First-principles data

At the DFT-PBE level, In4AsPSb2 (P2221) (2 + 2 superlattice) shows an atomic volume of 32 Å3/atom.
At the DFT-r2SCAN level, a sheet of ZrSSe (two layers, turned 180°, S over Zr) (remark: doubtful) shows an electron affinity of 5.4 eV.
At the SevenNet-l3i5 (machine-learned potential) level, Ti2CoRuPt2Cu2 (Pmmm) (1 + 1 superlattice) shows a Voigt–Reuss–Hill shear modulus of 53.04 GPa, a Young's modulus (Voigt–Reuss–Hill average) of 145.9 GPa, a Voigt-Reuss-Hill Poisson ratio ν_VRH of 0.376, an aggregate compressional wave velocity V_P of 4.788 km s⁻¹, a transverse sound velocity v_t of the polycrystalline aggregate of 2.137 km s⁻¹ and a Debye characteristic temperature from elastic data of 299.1 K.
At the DFT-HSE06 level, a sheet of Y2Te2Se (two layers, turned 180°, Te over Te) shows an electron affinity of 5.0 eV.
According to DFT-PBEsol, a sheet of TaSTe (two layers, parallel, S over Ta) has a density of states N(E) averaged over approximately E_F ± 0.2 eV of 0.753 states/eV per atom.
At the DFT-PBEsol level, PdNiSiGe (Pm, monoclinic) (1 + 1 superlattice) shows a calculated band-gap energy of 0.0 eV.
When WMoSe2S2 (alloy, P63/mmc) is measured, the optical gap is 1.74 eV (nanostructure, UV-Vis absorbance). According to HSE06@PBE, WMoSe2S2 (P3m1) has a calculated band-gap energy of 1.3 eV.
At the DFT (LDA) level, a sheet of WSTe (two layers, turned 180°, S over W) shows a bilayer E_bind per unit area of 0.237 J m-2.